DFT results

At the r2SCAN+U+rVV10 level, CsTlCuCl6 (space group C2) shows a calculated band gap Eg of 1.6 eV.
According to r2SCAN+rVV10, LaPt4Bi12 (space group Im-3) has a volume-normalized absorption cross section of a small nanosphere in water (400–700 nm) of 14 μm²/μm³ and a volume-normalized absorption cross section of a small nanosphere in water (700–1350 nm) of 4.1 μm²/μm³.
At the r2SCAN meta-GGA level, PdPt5Ga2 (space group Pbam) shows a mean ε2 over 800–2500 nm (interband only, no Drude term) of 26.
At the r2SCAN+rVV10 level, C30H24N4 (space group P-1) shows an average net Bader charge per C atom of 0.13 e, an average net Bader charge per H atom of 0.06 e and an average net Bader charge per N atom of -1.32 e.
At the r2SCAN+U level, CoSb2O6 (cobalt antimonate) (space group P42/mnm) shows a largest magnetic moment from the spin density integrated over an atomic sphere of 2.61 Bohr magnetons and an energy of the lowest competing magnetic order relative to the lowest altermagnetic order of -5.3 meV per magnetic atom. Experimentally, it has an ordered moment of 3.3 μB (powder, for Co, neutron diffraction).
According to r2SCAN+U, LiNiGeO4 (space group Imma) has a zz component of the Li electric-field-gradient tensor in its principal axis system of 0.067 ×10²¹ V/m², a quadrupole asymmetry parameter for lithium of 0.12, a magnitude of the Li quadrupole coupling constant of 0.065 MHz, a position of the highest-frequency peak in the lithium NQR spectrum of 0.033 MHz, a zz component of the Ni electric-field-gradient tensor in its principal axis system of -5.54 ×10²¹ V/m² and a quadrupole asymmetry parameter for nickel of 0.23.
At the r2SCAN+rVV10 level, RbNaMg2Sb2 (space group P4mm) shows a dNN(Mg–Sb) of 2.88 Å, a dNN(Na–Sb) of 3.48 Å and a dNN(Rb–Sb) of 3.57 Å.
According to r2SCAN meta-GGA, Sn3PS4F3 (space group R3) has a bulk modulus K of 10 GPa.
At the r2SCAN+U level, SrCrF6 (space group R-3) shows an elastic stiffness constant C15 of 11.8 GPa.
At the r2SCAN meta-GGA level, Ti2CoPd (space group P4/mmm) shows a Re εr at 633 nm wavelength of 3.2 and an imaginary permittivity ε″ at 633 nm of 11.
At the r2SCAN+rVV10 level, KThPt2Sb2 (space group P-3m1) shows a Fermi-level DOS including spin-orbit effects of 0.32 per eV per atom.
At the r2SCAN meta-GGA level, CaGd2O4 (space group Pnma) shows a n(Gd 5d) per atom summed over filled states of 1.3, an occupied Gd 5d band center relative to the valence band maximum of -2.20 eV, a n(Gd 4f) per atom summed over filled states of 7.1, an occupied Gd 4f band center relative to the valence band maximum of -1.99 eV, a n(O 2p) per atom summed over filled states of 5.0 and an occupied O 2p band center relative to the valence band maximum of -1.60 eV.
According to HSE06 hybrid DFT, Ca3Ag5F12 (space group P-62m) has a calculated direct gap Eg^dir of 0.57 eV.
According to r2SCAN meta-GGA, CuRu2(P2O7)2 (space group P-1) has a saturation magnetization of 0.14 T and a spin polarization at the Fermi level of -100 %.
At the r2SCAN meta-GGA level, Mg6RhCu2 (space group P-3m1) shows a mean Mg Bader volume of 7.9 Å3, a mean Rh Bader volume of 33.1 Å3 and a mean Cu Bader volume of 36.5 Å3.
According to r2SCAN meta-GGA, K3H5P4O14 (space group C2/c) has a bulk modulus K of 24 GPa.